First-principles data

tetragonal RbNaTl2Te4 (I422, #97)
functional: DFT-HSE06
computed electronic band gap: 0.5 eV

orthorhombic NbV3O8 (Immm, #71)
functional: r²SCAN+U
formation energy: -2.6 eV atom⁻¹

rhombohedral TlGdSe2 (R-3m, #166)
functional: r²SCAN+rVV10
maximum local moment m_max: 6.99 μB
volume magnetization μ_0M: 0.00 T
energy by which FM order is favored over the best competing order: -3 meV per magnetic atom

SrPt2As2 (P4/nmm)
functional: the learned potential PET-MAD, at its own relaxed structure and not DFT's
volume V from ML-potential-only geometry optimization: 20.04 Å³/atom
energy of formation from structural optimisation using only a machine-learning force field: -0.845 eV atom⁻¹
energy above the hull after geometry optimization with a machine-learning force field alone: 65 meV/atom

cubic Ba2CrNbO6 (Fm-3m, #225)
functional: DFT-r2SCAN
energy released on CO2 uptake: 1.43 eV per molecule
first-step CO2 uptake by mass: 6.4 %

LaAlCO (P4/nmm)
functional: r²SCAN+D4
volumetric mass density: 4.58 g cm⁻³

orthorhombic Ca2RuO3Cl (Cmcm, #63)
functional: r²SCAN+rVV10
maximum local moment m_max: 0.56 μB
volume magnetization μ_0M: 0.00 T
energy by which FM order is favored over the best competing order: -43 meV per magnetic atom

tetragonal Ba2Zn2Sb3As (I4mm, #107)
functional: r²SCAN+rVV10
total magnetic moment per atom: 0.0 μ_B/atom

K2W2O7 (I4/mmm)
functional: DFT-r2SCAN
volumetric mass density: 5.89 g cm⁻³
energy relative to competing phases: 110 meV/atom
cohesive energy per atom: 5.70 eV atom⁻¹

rhombohedral LiLa2NiO6 (R-3, #148)
functional: DFT-r2SCAN
total magnetic moment per atom: 0.1 μ_B/atom

cubic Tm2MgO4 (Fd-3m, #227)
functional: DFT-HSE06
remark: 4f levels left out
computed electronic band gap: 5.8 eV

rhombohedral KZnP (R-3m, #166)
functional: r²SCAN+rVV10
mean atomic volume: 25 Å³/atom
lab value: KZnP (P63/mmc): volume 24.48 Å³/atom (diffraction)

monoclinic Cs3NiSiO5 (P2_1, #4)
functional: r²SCAN+U
formation energy: -1.9 eV atom⁻¹

cubic perovskite RbVF3
functional: r²SCAN+U
mean atomic volume: 15 Å³/atom
lab value: volume 14.63 Å³/atom (diffraction)

Zr2TiB6 (P6/mmm)
functional: DFT-r2SCAN
volumetric mass density: 5.62 g cm⁻³
energy relative to competing phases: 17 meV/atom
cohesive energy per atom: 6.98 eV atom⁻¹
D(E_F): 0.11 per eV per atom

orthorhombic HfSnSeS2 (Pnma, #62)
functional: DFT-r2SCAN
computed minimum vertical gap between the valence and conduction bands: 1.21 eV